Simulation summary

Formula  Space group  Case  Method  Volume [Å³/atom]  experiment
Ag₂HgSnS₃Se  No. 8  -  r2SCAN+SOC  25.4  -
CdY4Zn2Al  R-3m  -  SG4  23.1  -
AlBP2  P-4m2  -  DFT-PBEsol  15.7  -
CdAsP  I212121  -  DFT (LDA)  22.2  -
Sr2ZnSeO6  Fm-3m  -  sX-LDA  10.9  -
scheelite-type barium tungstate  -  C2/c symmetry prior to optimization  DFT-r2SCAN  16.9  -
lanthanum niobate  No. 216  -  DFT-PBEsol  35.3  LaNbO4 (C2/c): volume 13.95 Å³/atom (diffraction)
Hg₃Zn₄Se₇  No. 146  -  DFT-HSE06  25.6  -
Li₇P  No. 225  -  DFT-r2SCAN  16.5  -
NbTeS4  C2/m  -  HSE06+D3(BJ)  20.7  -
ordered WS₁.₅Te₀.₅  No. 156  -  PET-OMat-S+D3(BJ) (machine-learned potential)  19.1  -
Cs₂CaH₂F₂  No. 139  -  PET-MAD-S 1.6+D3(BJ) (machine-learned potential)  22.2  -
Cu₂HgGeSSe₃  No. 8  external pressure of 2 GPa  r2SCAN0  21.6  -
Ag₂CdSe₄  No. 88  external pressure of 8 GPa  r2SCAN+rVV10  20.2  -
YCo₃B₂  No. 191  -  DFT (LDA)  10.3  volume 11.11 Å³/atom (diffraction)
calcium selenide  No. 160  -  PET-MAD-S 1.6 (machine-learned potential)  26.5  -
CsCuS  Cmcm  +1.2% uniaxial strain along [010]  DFT-PBEsol  32.6  -
Ag₂Li₂SrP₂  No. 166  -  DFT (LDA)  17.4  -
MgCdZnS3  R3m  -2% uniaxial strain along [11-20]  SevenNet-0 (machine-learned potential)  23.0  -
CsIrO₂  No. 164  -  SevenNet-l3i5 (machine-learned potential)  16.0  -
zinc-blende ZnSe  F-43m  +3% uniaxial strain along [001]  DFT-r2SCAN  22.9  unstrained ZnSe (F-43m): volume 22.76 Å³/atom (diffraction)
Sn2Ge9C  P3m1  -  GFN1-xTB (tight binding)  23.6  -
ordered MgS₀.₅Te₀.₅  No. 122  external pressure of 1 GPa  r2SCAN0  26.8  -
Cd₄Cl₃FAt₄  No. 121  -  DFT (LDA)  27.2  -
TaRh  No. 123  -  OFR2  15.5  -
Pb₇Sn₃  No. 12  biaxially strained by -1% in the (001) plane  DFT-r2SCAN  29.9  -
Sc₂ZnAg  No. 225  -  HSEsol  19.0  -
Na3InCl6  R-3  -  PET-OMAD-S (machine-learned potential)  25.3  -
sphalerite-type cadmium selenide  -  -  PET-OMat-S (machine-learned potential)  29.9  CdSe (P63mc): volume 28.05 Å³/atom (diffraction)
La2AlTe  Cmcm  -  PET-MAD-S 1.6 (machine-learned potential)  32.0  -
ZnAl₂SnN₄  No. 6  -  DFT (LDA)  11.6  -
InGeS₃  No. 162  -  r2SCAN+D3(BJ)  22.5  -